Computed values

Calculations on Fr₂S₃ (space group #36) with DFT-PBEsol yield an energy of formation of -0.81 eV/atom.

With PET-OMAD-S (machine-learned potential), we obtain for Pb3Zn2Te5 (space group C2/m) an energy of formation of -0.26 eV/atom.

Calculations on PtTe (space group #160) with DFT-PBEsol yield an energy of formation of -0.26 eV/atom.

With PET-OMat-S (machine-learned potential), we obtain for FeGa (space group #63) (remark: not the ground state) an energy of formation of 0.00 eV/atom.

With PET-OMAD-S (machine-learned potential), we obtain for PdCu (space group R-3m) an energy of formation of -0.09 eV/atom. In experiments on PdCu (Pm-3m), the formation enthalpy is -25.3 kJ/mol.

Calculations on Sb₃PS₂Se₄ (space group #8) with MACE-MPA-0+D3(BJ) (machine-learned potential) yield an energy of formation of -0.21 eV/atom.

With DFT-HSE06, we obtain for RuNi₃ (space group #139) an energy of formation of 0.29 eV/atom.

With DFT (LDA), we obtain for ordered Zn₀.₅Cd₀.₂₅Hg₀.₂₅S₀.₇₅Se₀.₂₅ (space group #38) (remark: doubtful: it includes the strain energy of another functional's geometry) an energy of formation of -0.61 eV/atom.

With DFT-r2SCAN, we obtain for TaTiSi (space group P-62m) an energy of formation of -0.66 eV/atom.

With HSE06+D3(BJ), we obtain for ordered Ge₀.₅Sn₀.₅S₁.₅Se₀.₅ (space group #6) an energy of formation of -0.43 eV/atom.

Calculations on NaBC (space group #194) with DFT (LDA) (remark: doubtful: it includes the strain energy of another functional's geometry) yield an energy of formation of -0.07 eV/atom.

Calculations on TiRhAs (space group #216) with DFT-r2SCAN yield an energy of formation of -1.02 eV/atom.

Calculations on TaMoSi3C5 (space group R3m) with DFT-r2SCAN yield an energy of formation of 0.04 eV/atom.

With r²SCAN+D3(BJ), we obtain for Rb₂Ag₂ThO₄ (space group #12) an energy of formation of -1.89 eV/atom.

Calculations on GeZr₂O₆ (space group #8) with DFT (LDA) (remark: doubtful: it includes the strain energy of another functional's geometry) yield an energy of formation of -3.06 eV/atom.

With GAM, we obtain for ordered Al₀.₅Ga₁.₅PN (space group #139) an energy of formation of 0.58 eV/atom.

Calculations on Cd₂Be₃S₃Se₂ (space group #44) with DFT-r2SCAN yield an energy of formation of -0.90 eV/atom.

Calculations on Cu₄Al (space group #65) with r²SCAN+D4+SOC yield an energy of formation of 0.13 eV/atom.

Calculations on InGa2AlAsSb3 (space group Cm) with DFT-r2SCAN yield an energy of formation of -0.29 eV/atom.

With DFT-PBEsol, we obtain for LaZrAs2 (space group R-3m) an energy of formation of -1.36 eV/atom.

With DFT-r2SCAN, we obtain for Cd₄Zn₃Te₇ (space group #160) an energy of formation of -0.54 eV/atom.

Calculations on ordered Cd₀.₆Zn₀.₄Se₀.₈Te₀.₂ (space group #8) with DFT-r2SCAN yield an energy of formation of -0.73 eV/atom.

Calculations on Cd₇S₂Te₅ (space group #160) with DFT-r2SCAN yield an energy of formation of -0.60 eV/atom.

With optB88-vdW, we obtain for rucklidgeite (PbBi₂Te₄) (remark: doubtful: it includes the strain energy of another functional's geometry) an energy of formation of -0.28 eV/atom. Experimentally, it has a formation enthalpy of -168.5 kJ/mol (298 K).